Simulation summary

Compound & Symmetry & Case & measured & Theory & Remark & Result \\
\hline
BaSb$_{2}$O$_{6}$ & P$\bar{3}$1m, trigonal & - & - & PBEsol & - & frequency of the lowest Γ-point optical mode (negative values denote imaginary frequencies) 90.95 cm-1; directionally averaged lattice thermal conductivity κ$_{L}$ at 300 K 7.520 W m⁻¹ K⁻¹; lattice contribution to the thermal conductivity normal to the c axis at 300 K 9.413 W m⁻¹ K⁻¹; c-axis component of the lattice thermal conductivity tensor at 300 K 3.733 W m⁻¹ K⁻¹; average lattice thermal conductivity of the isotopically pure crystal at 300 K 7.568 W m⁻¹ K⁻¹ \\
phase III KNO$_{3}$ & - & under 16 GPa pressure & - & PBEsol & - & calculated direct gap E$_{g}$,dir 2.873 eV \\
CaPd$_{2}$As$_{2}$ & I4/mmm, tetragonal & - & - & TPSS & - & density of states within about 0.2 eV of the Fermi energy 0.374 states/eV per atom \\
Hf$_{2}$NbC$_{2}$N & I4mm, tetragonal & - & - & PBEsol & - & elastic stiffness coefficient c$_{33}$ 590.3 GPa; elastic stiffness coefficient c$_{44}$ 165.6 GPa; Poisson's ratio ν$_{H}$ in the Hill approximation 0.217; polycrystalline P-wave velocity 6.856 km/s; transverse acoustic velocity v$_{T}$ in polycrystalline form 4.120 km/s; elastic-constant Debye temperature T$_{D}$ 600.7 K \\
InGaAlP$_{3}$ & P3m1, trigonal & uniaxial [0001] strain of +1.6% & - & LDA & - & conduction-band effective mass 0.12 m0 \\
MgGeO3 & R-3c & - & MgGeO3 (C2/c): volume = 10.88 Å³/atom (293 K, diffraction) & PBE & - & cell volume per atom 11.6 Å³/atom \\
tetragonal ordered In$_{0.25}$Ga$_{0.25}$Al$_{0.5}$N & I$\bar{4}$2m & - & - & PBEsol & - & calculated density 5.182 g/cc; average distance from each atom to its closest neighbor 1.944 Å; length of lattice vector a 4.568 Å; length of lattice vector c 9.046 Å; ⟨d⟩ from the N site to its 4 NNs 1.976 Å \\
calcite-type CdCO$_{3}$ & - & - & volume = 11.39 Å³/atom (diffraction) & PBEsol & - & cell volume per atom 11.5 Å³/atom \\
rock-salt PbSe & Fm-3m & - & volume = 28.71 Å³/atom (diffraction) & PBEsol & - & cell volume per atom 28.5 Å³/atom \\
InAlP$_{2}$ & P3m1, trigonal & - & - & PBEsol & - & B$_{0}$ 76 GPa \\
AlN & F$\bar{4}$3m, cubic & - & AlN (P63mc): longitudinal speed of sound = 11.27 km/s, transverse speed of sound = 6360 m/s; AlN (wurtzite, P63mc): Poisson's ratio = 0.239, Debye temperature = 962 K (for T < 300 K) & PET-OMAD-S (machine-learned potential) & - & Poisson's ratio ν$_{H}$ in the Hill approximation 0.253; polycrystalline P-wave velocity 10.35 km/s; transverse acoustic velocity v$_{T}$ in polycrystalline form 5.952 km/s; elastic-constant Debye temperature T$_{D}$ 898.9 K \\
layered LiRhO$_{2}$ & R$\bar{3}$m, rhombohedral & - & - & PBEsol & without LO-TO splitting & ω$_{max}$(Γ) 506 cm-1 \\
NaInO$_{2}$ & R$\bar{3}$m, rhombohedral & - & - & PBE+U & - & cell volume per atom 16.0 Å³/atom \\
HfNbCN & P3m1 & - & - & PET-MAD-S 1.6 (machine-learned potential) & - & cell volume per atom 11.4 Å³/atom \\
TaMo$_{3}$ & P4/mmm, tetragonal & - & - & r2SCAN & - & ab-plane electron-phonon resistivity at 300 K 4.561 μΩ-cm; phonon resistivity ρ$_{ph}$ parallel to c at T = 300 K 4.510 μΩ-cm; λ 0.249; electron mean free path at 300 K 19.00 nm \\
PdBe & Pm$\bar{3}$m, cubic & in the PdCu lattice & - & PBEsol & - & B$_{0}$ 79 GPa \\
NaTlO$_{2}$ & R$\bar{3}$m, rhombohedral & under 4.5 GPa pressure & - & PBEsol & - & cell volume per atom 12.8 Å³/atom \\
Zn$_{2}$SSe & P3m1, trigonal & (0001) in-plane biaxial strain of -1.5% & - & PBEsol & - & length of lattice vector a 3.817 Å; length of lattice vector c 6.431 Å; calculated density 4.949 g/cc; average distance from each atom to its closest neighbor 2.335 Å; shortest bond length from Se to its first coordination sphere 2.393 Å; longest Se bond length in the first coordination shell 2.436 Å \\
half-Heusler LuPdSb & F-43m & - & - & PBEsol & - & cell volume per atom 22.2 Å³/atom \\
Cd2SnSSe2 & I4mm & - & - & PBEsol & - & B$_{0}$ 65 GPa \\
TiNb2Ru3 & P4/mmm & - & - & r2SCAN+SOC & - & cell volume per atom 15.3 Å³/atom \\
TiCuAl & F$\bar{4}$3m, cubic & - & - & r2SCAN & - & polycrystalline P-wave velocity 6.522 km/s; transverse acoustic velocity v$_{T}$ in polycrystalline form 3.625 km/s; elastic-constant Debye temperature T$_{D}$ 476.2 K \\
YScTa2O8 & P2 & - & - & PBEsol & - & cell volume per atom 12.1 Å³/atom \\
WSiC2 & P-4m2 & - & - & PET-OMAD-S (machine-learned potential) & doubtful: the cell is unstable against strain in DFT & B$_{0}$ 233 GPa \\